Computed values

Task: estimate the r²SCAN result for Zn2GeSe4 in I-4, No. 82.
Answer: static εr 10

Task: estimate the r²SCAN result for Ba2AlTaO6 in R-3m.
Answer: phonon contribution to the Helmholtz free energy (T = 50 K) 62 meV per atom, phonon contribution to the Helmholtz free energy (T = 100 K) 60 meV per atom, phonon contribution to the Helmholtz free energy (T = 200 K) 49 meV per atom, phonon contribution to the Helmholtz free energy (T = 298 K) 31 meV per atom, phonon contribution to the Helmholtz free energy (T = 600 K) -63 meV per atom and phonon contribution to the Helmholtz free energy (T = 1000 K) -243 meV per atom

Task: estimate the r2SCAN+SOC result for mobile holes (h⁺) in Ba4P2O in Cmce, No. 64 (remark: The undoped crystal's own electrons and holes change the coefficient by 10 μV/K or more up to 10¹⁸ per cm³ at 900 K, and the second set's often at heavier doping and lower temperature too. Those values hang on the gap, and on giving electrons and holes the same relaxation time. r2SCAN usually makes a gap too narrow. HSE06 gives these bands a gap of 1.58 eV).
Answer: Seebeck coefficient α for a doping density of 1e+18/cm³ at 600 K 705 μV/K, Seebeck coefficient α for a doping density of 1e+19/cm³ at 600 K 507 μV/K, Seebeck coefficient α for a doping density of 1e+20/cm³ at 600 K 311 μV/K and Seebeck coefficient α for a doping density of 1e+21/cm³ at 600 K 131 μV/K

Q: What does r²SCAN give for potassium hexahydridoplatinate (K2PtH6) in Fm-3m, No. 225?
A: The wavenumber of the most intense infrared band is 1744 cm^-1, the infrared intensity IIR of the strongest IR-active phonon is 5510 km/mol, the total IR intensity is 5872 km/mol and the frequency of the highest polar LO mode is 1817 cm^-1.

Q: What does r²SCAN give for ZrSn2 in Fddd (remark: without LO-TO splitting)?
A: The top zone-centre optical mode is 214 cm^-1.

Task: estimate the HSE result for AgAlTeS in I212121, No. 24.
Answer: high-frequency dielectric constant 6.21, refractive index n 2.49, double refraction 0.067, normal-incidence reflectivity from ε∞ 0.183 and high-frequency polarizability α∞ 15.3 Å³ per formula unit

Q: What does r²SCAN give for Ti7TaC8 in Fm-3m, No. 225 (remark: without LO-TO splitting)?
A: The top zone-centre optical mode is 792 cm^-1.

Q: What does r²SCAN give for Mg2InPN4 in Pmn21, No. 31?
A: The E_form is -0.9 eV per atom.

Task: estimate the r²SCAN result for ordered Cd0.25Zn0.75Se in Amm2, No. 38.
Answer: lattice dilation term of the bandgap temperature coefficient at room temperature -0.06 meV/K, lattice expansion contribution to the zero-point renormalization of the band gap -13 meV and implicit (lattice dilation) shift of Eg at room temperature from its static-lattice value -22 meV

Q: What does r2SCAN+rVV10 give for Ba2ZnAs2 in Cmc21, No. 36 (calculated at 600 K)?
A: The median vg (heat carriers, highest-κ direction) is 1.3 km/s and the median lifetime of phonons carrying heat along the best-conducting direction is 3.9 ps.

Task: estimate the HSE06+SOC result for mobile holes (h⁺) in yttrium scandate (YScO3) in P63cm, No. 185.
Answer: Seebeck coefficient α for a doping density of 1e+18/cm³ at room temperature 623 μV/K, Seebeck coefficient α for a doping density of 1e+19/cm³ at room temperature 427 μV/K, Seebeck coefficient α for a doping density of 1e+20/cm³ at room temperature 251 μV/K and Seebeck coefficient α for a doping density of 1e+21/cm³ at room temperature 132 μV/K

Q: What does r2SCAN+rVV10 and r2SCAN give for KSnAs in P63mc, No. 186?
A: The maximum longitudinal piezoelectric coefficient e33* is 0.22 C/m², the largest longitudinal piezoelectric modulus d is 4.4 pC/N, the largest piezoelectric shear constant d is 9.3 pC/N, the magnitude of the hydrostatic piezoelectric strain constant is 4.4 pC/N, the maximum longitudinal piezoelectric voltage coefficient g33* is 44.7 mV m/N and the max. coupling kt² is 0.9 %.

Q: What does r²SCAN give for LaPS in Pnma, No. 62 (calculated at 300 K)?
A: The 50% quantile of the κL-weighted phonon frequency distribution for a 100 nm grain size is 74 cm^-1 and the 90% quantile of the κL-weighted phonon frequency distribution for a 100 nm grain size is 152 cm^-1.

Task: estimate the r2SCAN+SOC result for NiGeS3 in C2/m, No. 12 (remark: The undoped crystal's own electrons and holes change the coefficient by 10 μV/K or more up to 10¹⁹ per cm³ at 900 K, and the second set's often at heavier doping and lower temperature too. Those values, of which some even have their sign reversed, hang on the gap, and on giving electrons and holes the same relaxation time. r2SCAN usually makes a gap too narrow).
Answer: intrinsic σ/τ along the most conductive axis at 600 K 0.0012 ×10¹⁸ per Ω m s, intrinsic σ/τ along the most conductive axis at 900 K 0.057 ×10¹⁸ per Ω m s, undoped σ/τ along the second-best conducting axis at 600 K 0.00077 ×10¹⁸ per Ω m s, undoped σ/τ along the second-best conducting axis at 900 K 0.029 ×10¹⁸ per Ω m s, σ3/τ (undoped, 600 K) 0.00042 ×10¹⁸ per Ω m s and σ3/τ (undoped, 900 K) 0.017 ×10¹⁸ per Ω m s

Task: estimate the r2SCAN+SOC result for electron carriers in C4H9NaO7 in P-1, No. 2.
Answer: Seebeck coefficient α for a doping density of 1e+18/cm³ at 600 K -712 μV/K, Seebeck coefficient α for a doping density of 1e+19/cm³ at 600 K -513 μV/K, Seebeck coefficient α for a doping density of 1e+20/cm³ at 600 K -314 μV/K and Seebeck coefficient α for a doping density of 1e+21/cm³ at 600 K -113 μV/K

Q: What does HSE06+SOC give for mobile holes (h⁺) in Te3SeO8 in P-1, No. 2?
A: The Seebeck coefficient α for a doping density of 1e+18/cm³ at 600 K is 720 μV/K, the Seebeck coefficient α for a doping density of 1e+19/cm³ at 600 K is 522 μV/K, the Seebeck coefficient α for a doping density of 1e+20/cm³ at 600 K is 324 μV/K and the Seebeck coefficient α for a doping density of 1e+21/cm³ at 600 K is 131 μV/K.

Q: What does r²SCAN give for columbite calcium metaniobate?
A: The Ca-projected ⟨ωph⟩ is 212 cm^-1, the Nb-projected ⟨ωph⟩ is 254 cm^-1 and the O-projected ⟨ωph⟩ is 437 cm^-1.

As measured, BaZn2As2 (Pnma) has a volume of 23.19 Å³/atom (diffraction).
Task: estimate the r²SCAN result for alpha-BaZn2As2.
Answer: cell volume per atom 23 Å^3/atom

Q: What does r2SCAN and HSE06 give for linnaeite (tricobalt tetrasulfide)?
A: The static εr is 13.

Task: estimate the r²SCAN result for SrCaAl2Si2N6 in P1 (remark: signs depend on the cell's orientation).
Answer: SHG coefficient d11 3.40 pm/V, SHG coefficient d12 -1.82 pm/V, SHG coefficient d13 -1.02 pm/V, SHG coefficient d31 0.68 pm/V, SHG coefficient d16 0.35 pm/V and SHG coefficient d22 0.33 pm/V

Task: estimate the r²SCAN result for BaGaGeH in P3m1, No. 156.
Answer: static εr 21

Q: What does r2SCAN+U give for Fe(TeO3)F in P21/c, No. 14?
A: The root-mean-square displacement of Fe along one axis at 298 K is 0.079 Å, the root-mean-square displacement of Te along one axis at 298 K is 0.078 Å, the root-mean-square displacement of O along one axis at 298 K is 0.100 Å and the root-mean-square displacement of F along one axis at 298 K is 0.099 Å.

Task: estimate the HSE06+SOC result for electron carriers in Na4Ti5O12 in C2/m, No. 12.
Answer: Seebeck coefficient α for a doping density of 1e+18/cm³ at 600 K -780 μV/K, Seebeck coefficient α for a doping density of 1e+19/cm³ at 600 K -581 μV/K, Seebeck coefficient α for a doping density of 1e+20/cm³ at 600 K -383 μV/K and Seebeck coefficient α for a doping density of 1e+21/cm³ at 600 K -185 μV/K

Task: estimate the r2SCAN and r2SCAN+rVV10 result for Mg2In2Te5 in P-3m1, No. 164.
Answer: frequency of the highest polar LO mode 235 cm^-1

Q: What does HSE06+SOC give for electron carriers in Bi2O2(SO4) in C2/c, No. 15?
A: The Seebeck coefficient α for a doping density of 1e+18/cm³ at 600 K is -649 μV/K, the Seebeck coefficient α for a doping density of 1e+19/cm³ at 600 K is -451 μV/K, the Seebeck coefficient α for a doping density of 1e+20/cm³ at 600 K is -261 μV/K and the Seebeck coefficient α for a doping density of 1e+21/cm³ at 600 K is -117 μV/K.

Task: estimate the r2SCAN+SOC result for holes in 2H-SiC in P63mc.
Answer: Seebeck coefficient α for a doping density of 1e+18/cm³ at 900 K 734 μV/K, Seebeck coefficient α for a doping density of 1e+19/cm³ at 900 K 535 μV/K, Seebeck coefficient α for a doping density of 1e+20/cm³ at 900 K 339 μV/K and Seebeck coefficient α for a doping density of 1e+21/cm³ at 900 K 158 μV/K

Task: estimate the HSE06+SOC result for electron carriers in AgCdGaTe3 in Cm, No. 8.
Answer: Seebeck coefficient α for a doping density of 1e+18/cm³ at 600 K -312 μV/K, Seebeck coefficient α for a doping density of 1e+19/cm³ at 600 K -162 μV/K and Seebeck coefficient α for a doping density of 1e+20/cm³ at 600 K -114 μV/K

Q: What does r2SCAN+SOC give for CaCu2Ge2 in I4/mmm, No. 139 (remark: The undoped crystal's own electrons and holes change the coefficient by 10 μV/K or more up to 10²¹ per cm³ at 300 K, up to 10²¹ at 600 K and up to 10²¹ at 900 K, and the second set's often at heavier doping and lower temperature too. Those values hang on the overlap, and on giving electrons and holes the same relaxation time. r2SCAN can close a real gap)?
A: The carrier concentration n = p in the undoped material at room temperature is 8.2e+21 per cm³, the carrier concentration n = p in the undoped material at 600 K is 8.3e+21 per cm³ and the carrier concentration n = p in the undoped material at 900 K is 8.3e+21 per cm³.

Q: What does r2SCAN+SOC give for electron carriers in ordered GeSe0.5S0.5 in P21/m, No. 11 (remark: The undoped crystal's own electrons and holes change the coefficient by 10 μV/K or more up to 10¹⁸ per cm³ at 900 K, and the second set's often at heavier doping and lower temperature too. Those values hang on the gap, and on giving electrons and holes the same relaxation time. r2SCAN usually makes a gap too narrow. HSE06 gives these bands a gap of 1.52 eV)?
A: The Seebeck coefficient α for a doping density of 1e+18/cm³ at room temperature is -574 μV/K, the Seebeck coefficient α for a doping density of 1e+19/cm³ at room temperature is -379 μV/K, the Seebeck coefficient α for a doping density of 1e+20/cm³ at room temperature is -199 μV/K and the Seebeck coefficient α for a doping density of 1e+21/cm³ at room temperature is -51 μV/K.

Task: estimate the r2SCAN+rVV10 result for C9H14AgN5S3 in P63/m.
Answer: mean on-site interatomic force constant (IFC) for Ag 26 N/m, mean on-site interatomic force constant (IFC) for C 805 N/m, mean on-site interatomic force constant (IFC) for N 691 N/m, mean on-site interatomic force constant (IFC) for H 241 N/m and mean on-site interatomic force constant (IFC) for S 213 N/m

Q: What does r2SCAN+rVV10 give for In2SnS in I-42d (at 600 K)?
A: The 50% quantile of the κL-weighted phonon frequency distribution for a 100 nm grain size is 33 cm^-1 and the 90% quantile of the κL-weighted phonon frequency distribution for a 100 nm grain size is 102 cm^-1.

Task: estimate the r²SCAN result for calcium orthostannate (Ca2SnO4) in Pbam, No. 55 (remark: without LO-TO splitting).
Answer: top zone-centre optical mode 623 cm^-1